Calculated properties

Ag2V (Cmcm, No. 63) by r2SCAN → average DOS within approximately ±0.4 eV of the Fermi level 0.697 states/eV per atom, maximum spin magnetic moment on a single atom 2.434 μB
GeAs2S2Te2 (Pmm2, No. 25) by r2SCAN → average DOS within approximately ±0.4 eV of the Fermi level 0.269 states/eV per atom
In3HgZn2Ba6 (Immm, No. 71), +4.5% shear, axes [010] and [100] by HSE06 → average DOS within approximately ±0.4 eV of the Fermi level 0.678 states/eV per atom, strain-induced change in total energy 4.410 meV atom⁻¹, shearing stress 0.850 GPa
Pd6AlSb (P4/mmm) by HSE06 → average DOS within approximately ±0.4 eV of the Fermi level 0.260 states/eV per atom
Ni2Fe2Co2Pd (Cm), R3m order with 0% unlike pairs by PBEsol → average DOS within approximately ±0.4 eV of the Fermi level 1.136 states/eV per atom, DOS spin polarization near EF -50.20 %, maximum spin magnetic moment on a single atom 2.657 μB, E_rel (reference: Pm ordering, 46% unlike pairs) 0.832 meV atom⁻¹
Cr3Se4 (R-3, No. 148) by PBEsol (remark: doubtful: the average over energy may be far from the value at the Fermi level itself, and can even change the other way) → average DOS within approximately ±0.4 eV of the Fermi level 0.773 states/eV per atom
RhNb (Pmma, No. 51) by r2SCAN → average DOS within approximately ±0.4 eV of the Fermi level 0.860 states/eV per atom, G_Hill 71.29 GPa, Hill-averaged Young's modulus 194.2 GPa, Poisson's ratio (Voigt–Reuss–Hill average) 0.362, longitudinal wave velocity of the polycrystalline aggregate 5.627 km s⁻¹, polycrystalline transverse sound velocity 2.619 km s⁻¹
Nb2CN (P-3m1, No. 164), ε_biax = +1.5% in the (10-10) plane, all other strains zero by PBEsol → average DOS within approximately ±0.4 eV of the Fermi level 0.408 states/eV per atom, strain-induced change in total energy 11.06 meV atom⁻¹, average in-plane stress (σxx + σyy)/2 (tensile > 0) 10.95 GPa
RhTiP (Pnma, No. 62) by OFR2 → average DOS within approximately ±0.4 eV of the Fermi level 0.378 states/eV per atom
ZnTi3N2 (P63/mmc, No. 194) by optB88-vdW → average DOS within approximately ±0.4 eV of the Fermi level 0.534 states/eV per atom
Zn2Ba (C2/c, No. 15) by PBEsol → average DOS within approximately ±0.4 eV of the Fermi level 0.675 states/eV per atom
MgCaSrSi7 (P-4m2, No. 115), lattice fixed to that of SrCaMgGa7 by LDA (remark: doubtful) → average DOS within approximately ±0.4 eV of the Fermi level 0.401 states/eV per atom
Al3CoTa2 (P63/mmc, No. 194) by rSCAN → average DOS within approximately ±0.4 eV of the Fermi level 0.661 states/eV per atom
InAl2Fe3Co6 (Immm, No. 71) by r2SCAN → average DOS within approximately ±0.4 eV of the Fermi level 0.491 states/eV per atom, DOS spin polarization near EF -25.16 %, maximum spin magnetic moment on a single atom 2.996 μB
V2RhNi8 (C2/m) by HSE06 → average DOS within approximately ±0.4 eV of the Fermi level 0.693 states/eV per atom
KUCuSe3 (Cmcm) by PBEsol+SOC → average DOS within approximately ±0.4 eV of the Fermi level 0.888 states/eV per atom, maximum spin magnetic moment on a single atom 1.665 μB, largest orbital moment magnitude on any atom 2.301 μB
Ba5Ga5Sn (P-6m2) by rev-vdW-DF2 → average DOS within approximately ±0.4 eV of the Fermi level 0.437 states/eV per atom
Ru2Co7Y3 (R-3m, No. 166) by r2SCAN+rVV10 → average DOS within approximately ±0.4 eV of the Fermi level 0.817 states/eV per atom, DOS spin polarization near EF -44.51 %, maximum spin magnetic moment on a single atom 1.804 μB
SnZrTe10 (Amm2, No. 38) by MS-B86bl → average DOS within approximately ±0.4 eV of the Fermi level 0.373 states/eV per atom
RuBiO3 (Pm-3m) by PBEsol → average DOS within approximately ±0.4 eV of the Fermi level 0.823 states/eV per atom
NbFe2Co8 (C2/m) by HSE06 → average DOS within approximately ±0.4 eV of the Fermi level 0.381 states/eV per atom, DOS spin polarization near EF -35.87 %, maximum spin magnetic moment on a single atom 3.204 μB
NiCo6Fe2Y3 (R-3m, No. 166) by PBEsol+SOC → average DOS within approximately ±0.4 eV of the Fermi level 1.252 states/eV per atom, maximum spin magnetic moment on a single atom 2.451 μB, largest orbital moment magnitude on any atom 0.095 μB
Sn3Ag2Au (P63/mmc, No. 194) by MS1 → average DOS within approximately ±0.4 eV of the Fermi level 0.345 states/eV per atom
VTaO4 (Pmn21, No. 31) by r2SCAN → average DOS within approximately ±0.4 eV of the Fermi level 0.321 states/eV per atom, DOS spin polarization near EF 91.56 %, maximum spin magnetic moment on a single atom 1.921 μB
RuCa2O4 (Cmce, No. 64), external pressure of 12 GPa by PBEsol → average DOS within approximately ±0.4 eV of the Fermi level 0.403 states/eV per atom, DOS spin polarization near EF -6.24 %, maximum spin magnetic moment on a single atom 0.667 μB; vs measured: RuCa2O4 (Pbca): ordered moment 1.3 μB (for Ru, by neutron diffraction, on a powder)
Ti2RhNiAg2Al2 (Fmm2) by r2SCAN → average DOS within approximately ±0.4 eV of the Fermi level 0.567 states/eV per atom, total-energy difference E − E(ordered P-4m2) 59.16 meV atom⁻¹
Cr4GaTe4Se4 (F-43m) by LDA (remark: doubtful: a missing or small moment may come from starting with too little spin, or none) → average DOS within approximately ±0.4 eV of the Fermi level 0.676 states/eV per atom
Bi2SnIn9 (P4/mmm, No. 123), (001)-plane biaxial strain: -0.5% by PBEsol → average DOS within approximately ±0.4 eV of the Fermi level 0.498 states/eV per atom
PI5 (P4/nmm), at 8 GPa by LDA (remark: doubtful) → average DOS within approximately ±0.4 eV of the Fermi level 0.543 states/eV per atom
CrN (I4/mmm, No. 139) by r2SCAN+SOC → average DOS within approximately ±0.4 eV of the Fermi level 0.178 states/eV per atom, maximum spin magnetic moment on a single atom 2.579 μB, largest orbital moment magnitude on any atom 0.022 μB; vs measured: CrN (orthorhombic antiferromagnetic, Pnma): ordered moment 2.36 μB (for Cr, neutron diffraction)
PbSi5 (Fmm2, No. 42), external pressure of 2 GPa by PBEsol → average DOS within approximately ±0.4 eV of the Fermi level 0.131 states/eV per atom
WNbSe5 (P21/m, No. 11) by rMGGAC → average DOS within approximately ±0.4 eV of the Fermi level 0.170 states/eV per atom